Formula & Space group & Theory & Cell volume per atom [Å^3/atom] & measured \\
\hline
Ba$_{3}$U$_{2}$O$_{4}$N$_{3}$ & Immm & DFT-r2SCAN & 17.6 & - \\
Ti$_{2}$VZnN & P4/mmm & DFT-r2SCAN & 13.2 & - \\
K2AgH3 & Cmce & DFT-r2SCAN & 18.6 & - \\
TcCl$_{2}$F$_{2}$ & Immm & r2SCAN+rVV10 & 17.3 & - \\
EuGaN & P4/nmm & DFT-r2SCAN & 16.9 & - \\
YNb2O6 & C2/m & DFT-r2SCAN & 13.6 & - \\
rhodium triammine trichloride (Rh(NH$_{3}$)$_{3}$Cl$_{3}$) & P2$_{1}$/m & r2SCAN+rVV10 & 10.7 & volume = 11.19 Å³/atom (300 K, diffraction) \\
FrLiZnSe2 & I-4m2 & r2SCAN+rVV10 & 26.0 & - \\